{"formula": "AgAlO2", "sg": "P63/mmc", "xc": "an optimally tuned hybrid (PBE-based)", "tuned short-range Hartree–Fock exchange fraction [%]": 32.5, "spread of the Wannier function used for tuning [Å²]": 0.91}
{"formula": "Y3Zr5O3N4", "sg": "R3m, No. 160", "xc": "r2SCAN", "rigidity modulus [GPa]": 100, "Young's modulus E [GPa]": 254}
{"formula": "MgZr5N6 (magnesium zirconium nitride)", "sg": "C2/m, No. 12", "xc": "r2SCAN", "calculated bandgap [eV]": 0.00}
{"formula": "SrCu3As2 (strontium copper arsenide)", "sg": "C2/m, No. 12", "xc": "r2SCAN", "lowest principal value of ρe-ph at 300 K from the r2SCAN functional [μΩ cm]": 25.77}
{"formula": "thortveitite (Sc2Si2O7)", "sg": "C2/m, No. 12", "xc": "r2SCAN", "largest principal value of the lattice thermal conductivity tensor at 300 K calculated with the r²SCAN functional [W/mK]": 9.84}
{"formula": "intermetallic RhCuGa2", "sg": "Fm-3m, No. 225", "xc": "r2SCAN", "enthalpy of formation [eV/atom]": -0.33}
{"formula": "WC-type ZrSe", "sg": "P-6m2", "case": "(10-11) surface", "xc": "r2SCAN", "surface energy σ [J m⁻²]": 1.41}
{"formula": "CdInAsS(010) slab", "sg": "Pmn21, No. 31", "xc": "r2SCAN", "valence band maximum below the vacuum level [eV]": 5.17}
{"formula": "NaGaP", "sg": "P-3m1", "xc": "r2SCAN", "enthalpy of formation [eV/atom]": -0.41}
{"formula": "Ag2SnTe2S", "sg": "Cmc21, No. 36", "xc": "HSE06", "calculated minimum direct energy gap [eV]": 0.64}
{"formula": "GdBO3", "sg": "C2/c, No. 15", "xc": "r2SCAN", "enthalpy of formation [eV/atom]": -3.31}
{"formula": "NiAs-type TiS", "xc": "PBEsol", "calculated bandgap [eV]": 0.00}
{"formula": "Y2VO5", "sg": "C2/c", "xc": "r²SCAN+U", "rigidity modulus [GPa]": 50, "Young's modulus E [GPa]": 127}
{"formula": "SrV4O10", "sg": "P-1", "case": "gap: own, wavelength: 633, thickness: 200", "xc": "r²SCAN+U", "calculated energy of the absorption threshold above the fundamental gap [eV]": 0.03, "calculated Kane energy EP of the lowest direct interband transition [eV]": 0.15, "n(633 nm)": 2.15, "Δn(633 nm)": 0.610}
{"formula": "SrRh2P2 (strontium rhodium phosphide)", "sg": "I4/mmm, No. 139", "case": "(116) facet", "xc": "r2SCAN", "surface energy σ [J m⁻²]": 0.87}
{"formula": "intermetallic LaRhSn", "sg": "P-62m, No. 189", "xc": "r²SCAN+rVV10", "net magnetization [Bohr magnetons per atom]": 0.00}
{"formula": "antifluorite K2Te", "xc": "HSE06", "V/N [Å³ per atom]": 45.8, "observed": "volume 46.50 Å³/atom (diffraction)"}
{"formula": "Ca2Al2O5 (calcium aluminum oxide)", "sg": "Ima2, No. 46", "xc": "Boltzmann equation in r²SCAN", "fractional contribution of intermode tunnelling to κph at T = 300 K from the phonon Boltzmann equation in r2SCAN [%]": 16.33, "max-to-min anisotropy ratio of the phonon thermal conductivity at 300 K from r²SCAN BTE calculations": 1.34, "minimum over directions of the lattice thermal conductivity κl at 300 K from r2SCAN Boltzmann transport [W/mK]": 4.62, "mean relative phonon linewidth at 300 K (BTE, r2SCAN) [%]": 3.42, "lattice thermal conductivity (κxx + κyy + κzz)/3 at 300 K in r2SCAN [W/mK]": 5.4}
{"formula": "NaBa4Cd3", "sg": "Pmmm", "xc": "r2SCAN", "lowest principal value of ρe-ph at 300 K from the r2SCAN functional [μΩ cm]": 47.06}
{"formula": "intermetallic HfMoAl(001) slab", "sg": "Amm2, No. 38", "xc": "r2SCAN", "surface energy σ [J m⁻²]": 2.26}
{"formula": "Sr3Nb2O8 (strontium niobium oxide)", "sg": "R-3m, No. 166", "xc": "BSE on r²SCAN", "O K-edge XLD [Mb]": 1.11, "BSE depth of the lowest-energy O K-edge XAS peak below the CBM [eV]": 2.3}
{"formula": "Ag2HgO2 (silver mercury oxide)", "sg": "P43212, No. 96", "xc": "HSE06", "calculated bandgap [eV]": 1.46}
{"formula": "B1 YSb", "xc": "Ziman's formula (on r²SCAN's electron-phonon coupling, with PBEsol's spin-orbit correction)", "r2SCAN phonon-limited temperature coefficient of resistivity α at 300 K with any correction for spin-orbit coupling [% per K]": 0.359}
{"formula": "ordered Mg0.5Cd0.5O", "sg": "R-3m, No. 166", "xc": "Boltzmann equation in r²SCAN", "fractional contribution of intermode tunnelling to κph at T = 300 K from the phonon Boltzmann equation in r2SCAN [%]": 4.00, "max-to-min anisotropy ratio of the phonon thermal conductivity at 300 K from r²SCAN BTE calculations": 1.12, "minimum over directions of the lattice thermal conductivity κl at 300 K from r2SCAN Boltzmann transport [W/mK]": 8.10, "mean relative phonon linewidth at 300 K (BTE, r2SCAN) [%]": 2.50, "lattice thermal conductivity (κxx + κyy + κzz)/3 at 300 K in r2SCAN [W/mK]": 8.7}